We ran HSE06@PBE on MoSSe (P-3m1) and found that its calculated width of the largest electronic gap close to EF is 1.089 eV and its calculated E_gap (HOMO-LUMO) is 1.089 eV. Experiment gives MoSSe (Janus 1H monolayer, P3m1) an optical gap of 1.75 eV (monolayer, 77 K, photoluminescence). When a neutral V_{O} center (site 4 of 4) in SnGe2SiO8 (P2) (supercell size: 24 atoms) is calculated with LDA, the calculated width of the largest electronic gap close to EF is 2.015 eV and the calculated E_gap (HOMO-LUMO) is 2.015 eV.